- NaBaSF [P4/nmm, #129]: N12 calculated band gap 3.40 eV
- Sr2CaO3 [P-3m1]: M06 calculated band gap 5.58 eV
- intermetallic Ba2SrLa3Ca6 [I4mm, #107], +3% biaxial strain in the (110) plane: HSE calculated band gap 0.00 eV
- Ag3TeSe3Br [R3m]: r²SCAN calculated band gap 1.06 eV
- Ti6Sn2O (titanium tin oxide) [P-3m1, #164]: GGA-PBEsol calculated band gap 0.00 eV
- chalcopyrite CuGaTe2 [I-42d], +3% uniaxial strain along [100], other dimensions held: HSE calculated band gap 1.18 eV [lab value: unstrained CuGaTe2 (I-42d): band gap 1.24 eV (at about 300 K)]
- Sc2InAlN4 (scandium indium aluminum nitride) [R-3m, #166]: HSE calculated band gap 2.57 eV
- YAu2Ge2 (yttrium gold germanide) [I4/mmm, #139]: HSEsol calculated band gap 0.00 eV
- GaAl2BN4 [I-42m, #121], -1% biaxial strain in the (001) plane: r2SCANh calculated band gap 4.43 eV
- CsNaZnS2 (cesium sodium zinc sulfide) [I-4m2, #119]: r²SCAN calculated band gap 2.52 eV
- Rb2FeRuO6 [R3m]: PBEsol+DMFT calculated band gap 0.00 eV
- RhZn2Al6 [P-62m]: GGA-PBEsol calculated band gap 0.00 eV
- intermetallic In2PdNi [P4/mmm, #123]: LDA calculated band gap 0.00 eV
- In2AsAlSb4 [Pm]: HSEsol calculated band gap 0.00 eV
- CaCu2AlS4 (calcium copper aluminum sulfide) [I-42m, #121]: HSE calculated band gap 0.00 eV
- CsRbLa2O4 (cesium rubidium lanthanum oxide) [P-6m2, #187], +1.5% biaxial strain in the (0001) plane: HSE calculated band gap 4.47 eV
- copper chromium diselenide [R3m, #160], at 15 GPa: HSE12 (remark: doubtful) calculated band gap 0.81 eV
- intermetallic LaIrPt [Imma, #74]: r2SCAN+SOC calculated band gap 0.00 eV
- RbCu3SSe [P3m1, #156], on the lattice of CsCu3SSe: HSE calculated band gap 2.82 eV
- Mg2GeZnO4 [Pmm2, #25]: SCAN0 calculated band gap 3.26 eV
- ErSeF [P4/nmm, #129]: GGA-PBEsol calculated band gap 0.00 eV
- Ni2C (nickel carbide) [Pnnm, #58]: rMS-RPBEl calculated band gap 0.00 eV
- InNbF6 [Fm-3m]: HSE calculated band gap 4.23 eV
- ordered Si0.5Sn0.5 [Pnnm, #58]: revPBE0 calculated band gap 1.54 eV
- Li2CaI4 (lithium calcium iodide) [C2/m, #12]: DD-RSH-CAM+SOC calculated band gap 6.09 eV
- MnZnS2 [P-4m2], on the lattice of MnZnSe2: B1WC calculated band gap 2.83 eV
- SnZnS2 (tin zinc sulfide) [P3m1, #156]: HSE calculated band gap 1.59 eV
- wurtzite BeSe [P63mc], +1.5% shear strain between [1-100] and [11-20]: HSE calculated band gap 4.11 eV [lab value: unstrained BeSe (F-43m): band gap 4.0 eV]
- TiCuZnAl [Pmmm]: BLYP calculated band gap 0.00 eV
- RbZnSb [P-6m2]: HSE calculated band gap 1.03 eV
- AlB2N3 [P3m1, #156]: mBJ calculated band gap 4.55 eV
- SrCu4As2 (strontium copper arsenide) [R-3m, #166]: HSE12s calculated band gap 0.00 eV